DFT results

* ZnSe (space group R-3m, rhombohedral): rev-vdW-DF2 volume per atom 25.2 Å³/atom [measured: ZnSe (F-43m): volume 22.76 Å³/atom (diffraction)]
* Au3AgSn4 (space group R3): PBEsol volume per atom 21.4 Å³/atom
* Ba2Sc2Sn2O (space group I4/mmm, tetragonal): r2SCAN volume per atom 27.8 Å³/atom
* InScZnO4 (space group R3m, rhombohedral), -1% isotropic strain within the (0001) plane: r2SCAN volume per atom 12.5 Å³/atom
* C10H10Cl2HgN6O2 (space group P-1, triclinic): rVV10 volume per atom 10.9 Å³/atom [measured: volume 11.54 Å³/atom (298 K, diffraction)]
* NiIn4 (space group Im-3m, cubic): r2SCAN volume per atom 22.8 Å³/atom
* C18H10Cl2P2O4 (space group P21/c, monoclinic): HSE06+D3(BJ) volume per atom 11.1 Å³/atom
* MnBr3 (space group R-3, rhombohedral), ferromagnetic: r2SCAN+rVV10 volume per atom 27.0 Å³/atom
* hexagonal-diamond Ge (space group P63/mmc, hexagonal): HSE06 volume per atom 22.9 Å³/atom [measured: Ge (Fd-3m): volume 22.64 Å³/atom (298 K, diffraction)]
* PdNiSn4 (space group P4/mmm, tetragonal), [001] axis strained uniaxially by +0.75%: SevenNet-l3i5 (machine-learned potential) volume per atom 22.2 Å³/atom
* Mn6AlGe (space group P-6m2): PBEsol (remark: not the ground state) volume per atom 11.5 Å³/atom
* MgZn5Se6 (space group P-62m, hexagonal): PET-OMat-S (machine-learned potential) volume per atom 23.7 Å³/atom